revTPSS gives Sr3NiBi2O9 (P-3m1) (remark: doubtful: it includes the strain energy of another functional's geometry) a formation energy of -1.71 eV/atom. GGA-PBEsol gives NpSi2 (C2/c) (+1% isotropic strain within the (010) plane) a volume of 17.9 Å³/atom. SCAN predicts that Co2GaGe (Fm-3m) (+1.5% [111] uniaxial strain) has a magnetic moment of 0.36 μB/atom. GGA-PBEsol predicts that Ti3V3MoMn (R-3) has a computed band gap of 0.00 eV. GGA-PBEsol gives TaTi5Co2 (P-4m2) a formation energy of -0.17 eV/atom. MACE-MPA-0 (machine-learned potential) gives Hf3SnO8 (P-4m2) a volume of 11.4 Å³/atom. HSE gives Ag2BiGaS4 (I-42m) (on the lattice of Ag2InGaS4) a computed smallest direct gap of 2.136 eV. SOGGA11 predicts that C6H8Cl6Cu2N4 (P-1) (remark: not the ground state) has a magnetic moment of 0.08 μB/atom. GGA-PBEsol predicts that La4Co4AlGa (C2) (at the lattice parameters of La4Ru4AlGa) has a computed band gap of 0.00 eV. PET-OMat-S (machine-learned potential) gives Zr3Si3N8 (R3) a lowest optical phonon at the zone centre (negative if imaginary) of 107.4 cm⁻¹. GGA-PBEsol gives Yb3InC (Pm-3m) (-1% [111] uniaxial strain) a volume of 23.9 Å³/atom. rVV10 gives C10HgMn2O10 (P-1) (pressure: 1.5 GPa) a hole mass (harmonic mean over directions) of 3.487 m_e. HSE predicts that Ni3InSnS2 (R-3m) (+1.5% isotropic strain within the (0001) plane) has a computed band gap of 0.00 eV. r2SCAN50 gives Ge6SnTe8 (R-3) (remark: doubtful) a computed smallest direct gap of 2.035 eV. When GaP0.5As0.5 (alloy, F-43m) is measured, the smallest direct gap is 2.04 eV (polycrystal, 1e+17 carriers per cm³, 300 K, electroreflectance). HISS gives ordered GaP0.5As0.5 (Cm) (+2% isotropic strain within the (010) plane) a computed smallest direct gap of 2.001 eV. HSE predicts that MgCu2SiS4 (I-42m) has an electron effective mass of 0.26 m_e. HSE06+D3(BJ) gives NbW3Se7Te (P3m1) (-1.5% [1-100] uniaxial strain) a computed band gap of 0.00 eV. LDA gives Li2MnCl4 (I-42m) an elastic constant C44 of 9.72 GPa, a largest spin moment on one atom of 4.160 μB, a magnetocrystalline anisotropy (positive for an easy axis) of -0.002 meV/atom, a magnetocrystalline anisotropy per volume (positive for an easy axis) of -0.012 MJ/m³, an orbital moment of the most magnetic element of 0.006 μB and a Poisson's ratio (Hill average) of 0.353. Experiment gives unstrained BaSi2 (P-3m1) a volume of 25.20 Å³/atom (diffraction). r²SCAN gives EuGe2-type BaSi2 (+0.75% isotropic strain within the (11-20) plane) a volume of 25.8 Å³/atom. HSE predicts that LuNbSe4 (C2/c) (+1% isotropic strain within the (001) plane) has a computed smallest direct gap of 0.737 eV. BLYP gives Ti2VSn (Cmcm) a computed band gap of 0.00 eV. Experiment gives unstrained HgO (P3121) a = 3.577, c = 8.681 Å (diffraction). Experiment gives unstrained HgO (trigonal, P3121) a density of 11.14 g/cm³. HSE06+D3 gives hexagonal HgO (+0.75% isotropic strain within the (10-10) plane) a lattice constant c of 8.917 Å, a density of 10.32 g/cm³, a mean distance to the nearest neighbour of 2.030 Å, a shortest distance from Hg to its first shell of neighbours of 2.030 Å, a longest distance from Hg to its first shell of neighbours of 2.030 Å and a strain normal to the (10-10) plane of -0.538 %. HSE06+D3 predicts that C16H10ZnN4O2 (P-1) (pressure: 2 GPa) has a computed band gap of 3.30 eV. HSE predicts that BaSr2S3 (C2/m) has an energy relative to the Immm order of -3.102 meV/atom and a hole mass (harmonic mean over directions) of 0.554 m_e.